Computed values

crystal  space group  case  functional  computed bandgap [eV]  expt.
cubic Sr2HfGeO6  Fm-3m, No. 225  using the Sr2HfSnO6 cell parameters  r2SCAN+rVV10  4.1  -
PbSiC2  P3m1  -  GW (G0W0@PBEsol)  0.8  -
monoclinic Ga4PSb2As  Pm, No. 6  -  HSE06  0.8  -
trigonal Rb2PdC2  P-3m1, No. 164  -  PBEsol  1.5  optical gap 2.77 eV (at the absorption edge's inflection point, at an unstated temperature, by diffuse reflectance, on a powder)
tetragonal Mg2HfNbO6  P4/mmm, No. 123  -  PBEsol  0.0  -
ScSbS3  -  ultrathin sheet  HSE06  1.9  -
SnSe2  -  ultrathin sheet  PBE  0.8  -
trigonal TaMoSeSTe2  P3m1, No. 156  -  rev-vdW-DF2  0.0  -
VO2  I41/a  on the lattice of NbO2  r2SCAN  0.4  unstrained VO2 (monoclinic): band gap 0.7 eV (semiconducting phase below 68 C)
orthorhombic SnSiO4  C222_1, No. 20  -  WC  2.9  -
cubic PbZrO3  -  -  HSEsol  3.4  -
rhombohedral LiInNCl  R3m, No. 160  -  PBE+D3(BJ)  1.1  -
rhombohedral Ti2PtNiSn2  R3m, No. 160  -  PBEsol  0.6  -
tetragonal BaTiO3  P4mm  -0.75% biaxial strain in the (001) plane  PBEsol  1.8  BaTiO3 (P4mm): band gap 3.3 eV (n-type)
SnPTe3  P21/c  -  r2SCAN  0.7  -
orthorhombic MnIr3  Cmcm, No. 63  ε_biax = +2% in the (001) plane  PBEsol  0.0  -